Calculated properties

[DFT-HSE06] Ir5LiAl4 (space group P4/mmm): DOS within ~0.2 eV of EF = 0.149 states/eV per atom
[DFT-r2SCAN] silver orthotellurate (Ag6TeO6) (space group R-3): conduction-band effective mass = 0.57 m₀
[DFT (LDA)] CsAg2Bi (space group Pmmn): DOS within ~0.4 eV of EF = 0.175 states/eV per atom
[vdW-DF3-opt2] Nb2W3Al (space group R-3m): cell volume per atom = 16.8 Å³ per atom
[DFT-r2SCAN] PbSn4S5 (space group C2/m), using the PbSn4Se5 cell parameters: average distance from each atom to its closest neighbor = 2.788 Å, avg. NN distance at the S site (6 neighbors) = 3.029 Å
[DFT-r2SCAN] Pd2AgGa (space group I4/mmm): ΔEf = -0.40 eV atom⁻¹
[DFT-PBEsol] wolframite indium tantalate (space group P2/c): average electronic part of the relative permittivity = 4.954, mean long-wavelength refractive index = 2.226
[DFT-PBEsol] ordered Lu2Hf0.5Zr0.5N3 (space group C2/m): ΔEf = -1.96 eV atom⁻¹
[r2SCAN+D3(BJ)] AgCu2SbTe4 (space group I-42m): cell volume per atom = 28.9 Å³ per atom
[HISS] Nb10CoRh (space group C2/m): cell volume per atom = 16.7 Å³ per atom
[DFT-HSE06] bismuth telluride (Bi2Te3) (space group R-3c): calculated lowest direct band-gap energy E_dir = 1.114 eV [lab value: Bi2Te3 (R-3m): smallest direct gap = 0.18 eV]
[LC-ωPBE] gallium phosphate (GaPO4) (space group Cmcm), using the GaVO4 cell parameters: calculated lowest direct band-gap energy E_dir = 10.14 eV [lab value: unstrained GaPO4 (P3121): band gap = 7.1 eV]
[DFT-PBEsol] K3VSe4 (space group I-43m) (remark: doubtful): average electronic part of the relative permittivity = 5.323, mean long-wavelength refractive index = 2.307
[AM05] Mg2TiGa (space group P4/mmm): DOS within ~0.2 eV of EF = 0.589 states/eV per atom, Fermi velocity averaged over the Fermi surface = 3.571 10⁵ m/s
[PET-MAD-S 1.6+D3(BJ) (machine-learned potential)] beryllium telluride (BeTe) (space group P4/nmm): cell volume per atom = 23.7 Å³ per atom
[DFT-PBEsol] Pt5Sn2 (space group P4/mmm): ΔEf = -0.37 eV atom⁻¹
[DFT-r2SCAN] ScHfMo4 (space group F-43m), at 5 GPa: DOS within ~0.2 eV of EF = 0.695 states/eV per atom
[DFT-PBEsol] Cs2HfBr5I (space group I4mm), -1% uniaxial strain along [110] (remark: without LO-TO splitting): highest Γ-point phonon frequency = 195 cm^-1
[PET-OMat-S (machine-learned potential)] B2AsP (space group R3m), (2,2) superlattice: cell volume per atom = 12.9 Å³ per atom
[DFT-r2SCAN] Cu3Au-type Mn3Ge, uniaxial strain ∥ [001]: +1.2% (remark: without LO-TO splitting): highest Γ-point phonon frequency = 263 cm^-1
[DFT-r2SCAN] Ga4NAs2Sb (space group I-42m), under 1 GPa: lowest zone-centre optic mode frequency (negative when imaginary) = 84.64 cm^-1
[TASK] SiSbH (space group P3m1): calculated bandgap energy = 2.32 eV
[WC] BaBiO2Br (space group I4mm): cell volume per atom = 21.9 Å³ per atom
[HSEsol] Ag2CdGeO4 (space group I-4): calculated lowest direct band-gap energy E_dir = 1.332 eV